Crystal & Symmetry & System & measured & Method & Calculated E$_g$^dir [eV] \\
\hline
W$_2$Mo$_2$S$_7$Se & Pm & -3% uniaxial strain along [010], other dimensions held & - & HSE06@PBE & 1.709 \\
Sc2GaN3 & P-3m1 & on the lattice of Sc2AlN3 & - & GW (G0W0 from PBE) & 2.902 \\
SnGe$_2$Te$_3$ & P3m1 & - & - & PBEsol & 0.406 \\
SnGeTe$_2$ & R3m & - & - & HSE06@PBE & 0.811 \\
GaAlN$_2$ & R-3m & +2% biaxial strain in the (0001) plane, other dimensions held & - & GLLB-SC & 4.273 \\
NaLiC$_2$ & Imm2 & - & - & LDA & 3.501 \\
Cs$_2$BrI & P4/mmm & -1% biaxial strain in the (001) plane & - & LDA & 3.402 \\
cubic lanthanum aluminate & - & +1.5% uniaxial strain along [111] & unstrained LaAlO3 (R-3c): band gap 5.6 eV (single crystal, optical measurement) & PBEsol & 3.461 \\
Ga$_3$Al$_4$P$_2$As$_5$ & Cm & - & - & PBE & 1.542 \\
Mg$_2$ZnO$_3$ & P-3m1 & +2.4% biaxial strain in the (0001) plane & - & GW (G0W0 from PBE) & 5.356 \\
Ga5Al3Se8 & P3m1 & - & - & HSE06@PBE & 2.072 \\
wurtzite silicon carbide & - & started as wurtzite & SiC (3C, F-43m): smallest direct gap 6.0 eV (298 K) & LDA & 3.986 \\
Cd$_3$SeTe$_2$ & I-4m2 & -3.6% uniaxial strain along [100], other dimensions held & - & HSE06@PBE & 1.240 \\
CuAu-ordered GaAlAs$_2$ & P-4m2 & +1% biaxial strain in the (001) plane & - & HSE06@PBE & 1.419 \\
AgTaN2 & R-3m & - & - & PBE & 1.589 \\
MgCdZnO$_3$ & P-3m1 & +1% biaxial strain in the (11-20) plane & - & HSE06 & 2.479 \\